DFT results

crystal & space group & case & theory & remark & maximum zone-center phonon frequency (no LO-TO splitting) [cm⁻¹] & measured \\
\hline
rhombohedral LiS₃Ta & R3c, rhombohedral & - & PBE & without LO-TO splitting & 448 & - \\
GaAs & - & sheet & PBE & without LO-TO splitting & 302 & - \\
tetragonal Co₃Fe₇NiPd₃ & P4mm, tetragonal & - & MACE-MPA-0 (machine-learned potential) & without LO-TO splitting & 250 & - \\
ZrPt2Se6 & P-3m1 & - & GFN1-xTB (tight binding) & doubtful: it relaxed to a cell whose proportions differ from the given one's by over 8%; without LO-TO splitting & 217 & - \\
trigonal GeMgNP & P3m1, trigonal & - & PBEsol & without LO-TO splitting & 703 & - \\
tetragonal ordered Sc₀.₆In₀.₄N & I4/mmm, tetragonal & - & PBE & without LO-TO splitting & 608 & - \\
tetragonal Al₂Co & I4/mmm, tetragonal & - & MACE-MPA-0 (machine-learned potential) & without LO-TO splitting & 437 & - \\
trigonal CdHgSe₄Zn₂ & P3m1, trigonal & - & PET-OMAD-S (machine-learned potential) & without LO-TO splitting & 223 & - \\
hexagonal As₂O₃Y₄ & P-6m2, hexagonal & - & MACE-MPA-0+D3(BJ) (machine-learned potential) & without LO-TO splitting & 495 & - \\
rock-salt NaBr & Fm-3m & +3% biaxial strain in the (001) plane & PET-OMat-S (machine-learned potential) & without LO-TO splitting & 141 & NaBr (Fm-3m): highest zone-centre phonon 135 cm⁻¹ (film, far-infrared transmission) \\
rock-salt niobium carbide & - & (001) in-plane biaxial strain of +2.25%, no out-of-plane cell relaxation & PET-OMat-S (machine-learned potential) & without LO-TO splitting & 481 & unstrained NbC (Fm-3m): zone-centre TO phonon 17 THz (zone-centre optical mode, TO and LO not distinguished) \\
Ga2AlSb3 & Imm2 & at 4.5 GPa & PBE & without LO-TO splitting & 333 & - \\
SnGe3Se4 & Cmmm & - & PET-OMat-S (machine-learned potential) & without LO-TO splitting & 164 & - \\
anatase titanium dioxide & - & - & SevenNet-0 (machine-learned potential) & without LO-TO splitting & 546 & highest zone-centre phonon 639 cm⁻¹ (anatase, powder, Raman) \\
orthorhombic Ba₂O₉SrZr₃ & Cmmm, orthorhombic & - & MACE-MPA-0 (machine-learned potential) & without LO-TO splitting & 763 & - \\
monoclinic H₂KNaS₂ & Pm, monoclinic & -0.5% equibiaxial strain in (001) & r2SCAN & without LO-TO splitting & 2650 & - \\